Computed values

Calculations on a germanium-on-tin substitution (GeSn) in orthorhombic ScAgSnS<sub>4</sub> (#74) (sublattice concentration 1/4) with HSE (remark: doubtful) yield a calculated largest energy gap near the Fermi level of 0.770 eV.
With HSE, we obtain for a bismuth-on-mercury substitution (BiHg) (next to 1 Se and 3 Te) in orthorhombic ordered Cd<sub>0.25</sub>Hg<sub>0.75</sub>Se<sub>0.25</sub>Te<sub>0.75</sub> (#38) (sublattice concentration 1/12) a calculated largest energy gap near the Fermi level of 0.428 eV and a calculated energy of the lowest unoccupied state relative to the highest occupied state of 0.000 eV.
With PBE0, we obtain for a neutral vacancy on the nitrogen sublattice (VN) (2-fold site) in tetragonal RbLaSiC<sub>4</sub>N<sub>8</sub> (#82) (calculated in a cell of 30 atoms) a calculated largest energy gap near the Fermi level of 3.187 eV, a calculated energy of the lowest unoccupied state relative to the highest occupied state of 2.287 eV, a net spin magnetisation per cell of 1 Bohr magnetons and a largest local spin magnetic moment μ<sub>spin</sub> of 0.200 Bohr magnetons.
Calculations on a neutral S-on-Se antisite (next to 3 Pb and 3 Sn) in Pb3Sn2S3Se2 (Cm) (30-atom cell) with B3PW91 (remark: doubtful: the cells may differ in a second way, such as a distortion that only some of them made, so their differences needn't come from the stated change) yield a calculated largest energy gap near the Fermi level of 0.868 eV and a calculated energy of the lowest unoccupied state relative to the highest occupied state of 0.868 eV.
Calculations on a neutral Li interstitial in CaSb2O4 (C2/m) (28-atom cell) with r²SCAN+D3(BJ) yield a calculated largest energy gap near the Fermi level of 2.180 eV and a calculated energy of the lowest unoccupied state relative to the highest occupied state of 0.573 eV.
Calculations on Hg substituting for Ga (site 2 of 2) in Ga3BP4 (P-4m2) (1 in 12) with HSE (remark: doubtful) yield a calculated largest energy gap near the Fermi level of 0.651 eV and a net spin magnetisation per cell of 1 Bohr magnetons.
With HSE, we obtain for a neutral vacancy on the oxygen sublattice (VO) in rhombohedral Pb<sub>2</sub>AlTaO<sub>6</sub> (#148) (calculated in a cell of 40 atoms) (remark: doubtful) a calculated largest energy gap near the Fermi level of 1.619 eV.
With HSE, we obtain for a neutral vacancy on the aluminum sublattice (VAl) (site 2 of 4) in triclinic Ga<sub>3</sub>Al<sub>4</sub>As<sub>2</sub>Sb<sub>5</sub> (#1) (calculated in a cell of 28 atoms) a calculated largest energy gap near the Fermi level of 0.712 eV and a calculated energy of the lowest unoccupied state relative to the highest occupied state of 0.000 eV.
With DD-RSH-CAM, we obtain for a silicon-on-arsenic substitution (SiAs) in orthorhombic InAsS<sub>3</sub> (#62) (sublattice concentration 1/8) (remark: doubtful: the cells may be in different spin or electronic states, so their differences needn't come from the stated change) a calculated largest energy gap near the Fermi level of 0.824 eV, a net spin magnetisation per cell of 0.000 Bohr magnetons and a largest local spin magnetic moment μ<sub>spin</sub> of 0.078 Bohr magnetons.
Calculations on a neutral vacancy on the oxygen sublattice (VO) (site 2 of 4) in monoclinic LiFeSiO<sub>4</sub> (#7) (calculated in a cell of 28 atoms) with HSE (remark: doubtful) yield a calculated largest energy gap near the Fermi level of 2.015 eV.
Calculations on a phosphorus-on-sulfur substitution (PS) in CuAu-ordered copper indium disulfide (#115) (sublattice concentration 1/16) with N12 yield a calculated largest energy gap near the Fermi level of 0.418 eV and a calculated energy of the lowest unoccupied state relative to the highest occupied state of 0.000 eV. In the lab, undoped CuInS2 (chalcopyrite, I-42d) shows a band gap of 1.53 eV.
With HSE, we obtain for orthorhombic Ca<sub>2</sub>SnSe<sub>4</sub> (#65) (remark: doubtful) a calculated largest energy gap near the Fermi level of 1.216 eV.
Calculations on stannite CuZn2InS4 (I-42m) with HSE yield a calculated largest energy gap near the Fermi level of 2.060 eV and a calculated energy of the lowest unoccupied state relative to the highest occupied state of 2.060 eV.
With CAM-B3LYP+SOC, we obtain for a neutral Ge vacancy (site 1 of 5) in Sn2Ge5Se2Te5 (Cm) (42-atom cell) (remark: doubtful: the k-mesh, or the interpolation on it, may be too coarse) a calculated largest energy gap near the Fermi level of 1.452 eV and a calculated energy of the lowest unoccupied state relative to the highest occupied state of 0.532 eV.
Calculations on Ni substituting for Cr in Ca2CrTaO6 (C2/m) (1 in 4) with HSE (remark: not the ground state) yield a calculated largest energy gap near the Fermi level of 1.758 eV, a calculated energy of the lowest unoccupied state relative to the highest occupied state of 0.356 eV, a net spin magnetisation per cell of 10 Bohr magnetons and a largest local spin magnetic moment μ<sub>spin</sub> of 2.797 Bohr magnetons.
With HISS, we obtain for a rhenium-on-tantalum substitution (ReTa) (next to 3 N and 3 O) in gamma-TaNO (sublattice concentration 1/12) (remark: doubtful) a calculated largest energy gap near the Fermi level of 1.939 eV. Experiment gives undoped TaNO (C2/m) an optical gap of 2.15 eV (roughly, at an unstated temperature).